First-principles data

r2SCAN+U predicts that Fe5Ti3O12 in P1 has an E_f of -2.4 eV per atom. DFT-PBE predicts that aluminum oxychloride (AlOCl) in Pmmn has an E_f of -2.4 eV per atom. Experiment gives AlOCl (Pmmn) a formation enthalpy of -794.8 kJ/mol (powder, 298 K, solution calorimetry). DFT-r2SCAN gives Ir4LuCaB4 in F222 an E_f of -0.8 eV per atom. DFT-r2SCAN gives Sr2CuO3 in Immm an E_f of -2.3 eV per atom. rev-vdW-DF2 gives SnSrS2 in Cc an E_f of -1.4 eV per atom. r2SCANh predicts that double perovskite strontium magnesium molybdate in I4/m has an E_f of -2.9 eV per atom. DFT-PBE predicts that strontium zinc oxide (SrZnO2) in Pnma has an E_f of -2.1 eV per atom. r2SCAN+U gives CrKF6 in R-3 an E_f of -2.6 eV per atom. DFT-r2SCAN gives EuBa2AsO6 in Fm-3m an E_f of -2.6 eV per atom. DFT-PBE gives Tl4CsBr5 in P4/m an E_f of -1.0 eV per atom. r2SCAN+rVV10 predicts that zinc hydroxyfluoride (Zn(OH)F) in P3m1 has an E_f of -1.8 eV per atom. DFT-r2SCAN gives Ta5Sr3O15 in P4/mmm an E_f of -3.3 eV per atom. DFT-PBE gives Eu3Ge5 in Cmcm an E_f of -0.6 eV per atom. DFT-PBE gives AlB2-type Ga2Ba in P6/mmm an E_f of -0.5 eV per atom. DFT-r2SCAN predicts that Cs2YAlF6 in R3m has an E_f of -3.3 eV per atom. DFT-r2SCAN gives EuBeTaO5 in C2/c an E_f of -3.1 eV per atom. r2SCAN+rVV10 gives FeCoCsO4 in I-4 an E_f of -1.3 eV per atom. DFT-r2SCAN gives BiMnMg in P2_1/m an E_f of -0.1 eV per atom. r2SCAN+U gives CdFeF4 in Cmmm an E_f of -2.5 eV per atom. vdW-DF-cx gives NbAgCl6 in P312 an E_f of -1.2 eV per atom. DFT-r2SCAN predicts that Cs2SbF5 in Cm has an E_f of -2.8 eV per atom. DFT-r2SCAN predicts that MoCuPb2O6 in P-1 has an E_f of -1.5 eV per atom. DFT-HSE06 gives Ta2Sr2Ba2O9 in P321 an E_f of -3.1 eV per atom. DFT-r2SCAN gives Zr3TiOs3Si2 in P-62m an E_f of -0.8 eV per atom.